First-principles data

At the optPBE-vdW level, MnFeCo2Ni4 (Pmm2, no. 25) shows a density of states within about 0.2 eV of the Fermi energy of 0.941 states/eV per atom, a spin polarization around the Fermi energy of -28.35 % and a maximum atom-resolved spin moment of 3.171 μB.
At the LDA level, Pb2Cd3SeTe4 (I4mm) shows a density of states within about 0.2 eV of the Fermi energy of 0.270 states/eV per atom.
As measured, unstrained IF5 (C2/c) has a volume of 15.91 Å³/atom (diffraction). At the HSE06+D3 level, IF5 (iodine(V) fluoride) (Cmc2_1, no. 36) ((001)-plane biaxial strain: +2%) shows a V/N of 17.5 Å^3/atom.
According to rev-vdW-DF2, CuO (Cmce) (+2.25% shear strain between [010] and [100]) has a density of states within about 0.2 eV of the Fermi energy of 0.764 states/eV per atom, an elastic strain energy of 0.359 meV atom⁻¹ and a shear component of the stress tensor of 0.347 GPa.